Computed values

1. InAlP2 (space group P-4m2), -1% (001) biaxial strain: PBEsol0 theoretical minimum direct band gap 3.204 eV [experiment: In0.5Al0.5P (zincblende random alloy, F-43m): smallest direct gap 2.6 eV (film, low-temperature optical absorption)]
2. Cd7S3Se2Te2 (space group Imm2), -0.5% (010) biaxial strain: DFT-PBE theoretical minimum direct band gap 0.342 eV
3. Ge2Bi2Te5 (space group Cm): DFT-PBE theoretical minimum direct band gap 0.376 eV
4. gallium mononitride, +1.5% (11-20) biaxial strain: GW (G0W0@PBE) theoretical minimum direct band gap 2.426 eV [experiment: unstrained GaN (P63mc): band gap 3.42 eV (direct)]
5. CsAlSeTe (space group Fmmm), +1.5% uniaxial strain along [010]: PBE0@PBE theoretical minimum direct band gap 3.744 eV
6. HfTi2ZrO8 (space group Pmm2), +5.4% shear, axes [010] and [001]: DFT-PBEsol theoretical minimum direct band gap 2.236 eV
7. Mg2CdZnO4 (space group P3m1), +3.6% (11-20) biaxial strain: revPBE theoretical minimum direct band gap 0.756 eV
8. CsAuO (space group Cmcm): hybrid DFT (HSE06) theoretical minimum direct band gap 2.553 eV
9. cristobalite-type boron arsenate (space group I-4): HSE06@PBE theoretical minimum direct band gap 6.723 eV
10. MgBeZn2S4 (space group R3m): hybrid DFT (HSE06) theoretical minimum direct band gap 3.996 eV
11. Rb6ClBr5 (space group C2/m): HSE06@PBE theoretical minimum direct band gap 5.297 eV
12. Ge3Si3N8 (space group Imm2), +2.25% shear strain between [001] and [010]: HSE06@PBE theoretical minimum direct band gap 3.213 eV
13. PtSn2Nb2S10 (space group Cm): DFT-PBEsol (remark: doubtful: the gap is so narrow that the bands may be crossed or inverted) theoretical minimum direct band gap 0.144 eV
14. GeSi2C3 (space group P3m1): DFT-PBEsol theoretical minimum direct band gap 2.968 eV
15. CuPt-ordered Ga2PAs, +1% (0001) biaxial strain: DFT-PBEsol theoretical minimum direct band gap 0.854 eV [experiment: GaP0.5As0.5 (alloy, F-43m): smallest direct gap 2.04 eV (polycrystal, 1e+17 carriers per cm³, 300 K, electroreflectance)]
16. cubic HfO2 (space group Fm-3m): GW (G0W0@PBE) theoretical minimum direct band gap 5.372 eV [experiment: HfO2 (phase not stated): smallest direct gap 5.9 eV]
17. YLiOSe (space group P3m1): PBE0@PBE theoretical minimum direct band gap 3.447 eV
18. wurtzite gallium monoarsenide (space group P63mc): HSE06@PBE theoretical minimum direct band gap 1.228 eV [experiment: GaAs (zincblende, F-43m): band gap 1.4 eV]
19. ZrSnO4 (space group P-3m1), +0.75% (0001) biaxial strain: SCAN theoretical minimum direct band gap 2.597 eV
20. HfSnSe4, two-dimensional crystal: HSEsol theoretical minimum direct band gap 1.006 eV
21. CdZnTe2 (space group P3m1), under 3 GPa pressure: HSE06@PBE theoretical minimum direct band gap 1.769 eV
22. GeSb2Se2Te2, sheet, +1.2% biaxial strain in its plane: HSE06@PBE theoretical minimum direct band gap 1.006 eV
23. BiSbI (space group Cm): DFT (LDA) (remark: doubtful: the gap is so narrow that the bands may be crossed or inverted) theoretical minimum direct band gap 0.385 eV
24. AlBP2, two-dimensional crystal: DFT-PBEsol theoretical minimum direct band gap 1.766 eV
25. Ba2ZrTiO6 (space group P4/mmm), +3% uniaxial strain along [110], other dimensions held: PBE0 theoretical minimum direct band gap 4.012 eV
26. monoclinic gallium sesquiselenide, -1% (100) biaxial strain: DFT-PBE theoretical minimum direct band gap 1.007 eV [experiment: unstrained Ga2Se3 (β, Cc): band gap 1.98 eV (300 K, electrical)]
27. Sc2InN3 (space group P4/mmm): HSEsol (remark: doubtful: the step to a band edge, which was taken from another method's bands, may not hold here) theoretical minimum direct band gap 1.310 eV
28. Cd2SSe (space group P4/mmm), ε_[001] = +1.6%, uniaxial: r2SCAN+D4 (remark: doubtful: the gap is so narrow that the bands may be crossed or inverted) theoretical minimum direct band gap 1.097 eV
29. InAl3O6 (space group R3): HSE06@PBE theoretical minimum direct band gap 5.553 eV
30. MgCdZn2O4 (space group Cm): HSE06@PBE theoretical minimum direct band gap 2.409 eV
31. Mo2SeS3, two-dimensional crystal, uniaxial strain of -0.8% parallel to the shortest primitive vector: DFT-PBE theoretical minimum direct band gap 1.779 eV
32. WMoO6 (space group P4mm), at 9 GPa: DFT (r2SCAN) theoretical minimum direct band gap 0.412 eV